Compound	Symmetry	System	Method	Remark	Theoretical band gap [eV]	expt.
SiSe2	Ibam, No. 72	uniaxial [100] strain of +1.5%, laterally clamped	N12	-	2.10	unstrained SiSe2 (phase not stated): band gap = 2.4 eV
Ti2VPtN	P4/mmm, No. 123	biaxial ε_∥ = -0.5%, (110) plane	SCAN	-	0.00	-
SnPbGe4Si10	Amm2, No. 38	+1.5% biaxial strain parallel to (010), zero out-of-plane strain	r2SCANh	-	0.97	-
Mg2Cd2S2TeSe	Pm, No. 6	-	SCAN	-	1.64	-
CoNiGe2	P21/m, No. 11	-	DFT-PBEsol	-	0.00	-
Y2CrTeO8	Cmmm	-	SOGGA11	-	0.00	-
FeTi2Si2	Immm, No. 71	[001]–[010] shear strain: +4.5%	DFT-PBEsol	-	0.00	-
MnGe	P6/mmm, No. 191	ferromagnetic (0001) planes stacked antiferromagnetically	DFT-PBEsol	-	0.00	MnGe (P213): band gap = 0 eV (a metal, no gap)
BaTi2O5	C2/m, No. 12	-	DFT-HSE06	doubtful: the cells may differ in a second way, such as a distortion that only some of them made, so their differences needn't come from the stated change	3.32	BaTi2O5 (C2): band gap = 3.4 eV (single crystal, optical absorption edge)
CaCoF5	C2/m, No. 12	-	DFT-PBEsol	-	0.15	-
Ga2Se2Te	R3m, No. 160	-	optPBE-vdW	-	0.00	-
MoPt7	P-6m2	-	PBEsol+SOC	-	0.00	-
SrAuZnAs2	I-4m2, No. 119	-	MS-B86bl	-	0.00	-
SiSb4Se7	P-3m1, No. 164	-	r2SCAN+rVV10	-	0.16	-
In5GaP6	P3m1, No. 156	-	HSE06@PBE	-	1.16	-
AgBiS2	R-3m, No. 166	-	DFT-PBEsol	-	0.34	AgBiS2 (phase not stated): band gap = 0.9 eV (reflectivity)
K3AlF6	I4/mmm, No. 139	-	GW (G0W0@HSE06)	-	10.10	-
TlNbF8	Amm2, No. 38	-	WC	-	1.49	-
Cd4Mg3S2Se5	R3m, No. 160	biaxial ε_∥ = -1.2%, (11-20) plane	DFT-PBEsol	-	0.00	-
Sc2Hg3Sb4	P-43m	+2.4% uniaxial strain along [110]	vdW-DF2	-	0.33	-
Pd3Cu2In2	R-3m	-	DFT-HSE06	-	0.00	-
NbPt4S6Se4	P3m1, No. 156	uniaxial strain ∥ [11-20]: +1.6%	DFT-HSE06	-	0.00	-
GdPd2Si2	I4/mmm	-4.5% uniaxial strain along [001]	LDA (VWN)	-	0.00	-
Fe3Ir	P4/mmm, No. 123	+3.6% biaxial strain parallel to (001), zero out-of-plane strain	PBEsol+DMFT	-	0.00	-